Computed values

wurtzite ZnO | r2SCAN+rVV10 | atomisation energy per atom 3.93 eV/atom [lab value: cohesive energy = 173.8 kcal/mol, or 3.768 eV per atom]
Ca(OH)2 (P-3m1) | LDA | K0 52 GPa [lab value: bulk modulus = 39.6 GPa (trigonal portlandite (brucite group), single crystal, Brillouin spectroscopy)]
CeMoO4Cl (Pc) | vdW-DF-cx | net spin moment 0.1 μB/atom
LaIn3 (Pm-3m) | LDA | sound velocity, longitudinal 3.69 km s⁻¹ | S-wave velocity VS 2.05 km s⁻¹ | Debye temperature (ΘD) 231 K [lab value: Debye temperature = 170 K (AuCu3 type, calorimetric, fit to heat capacity over 7-300 K)]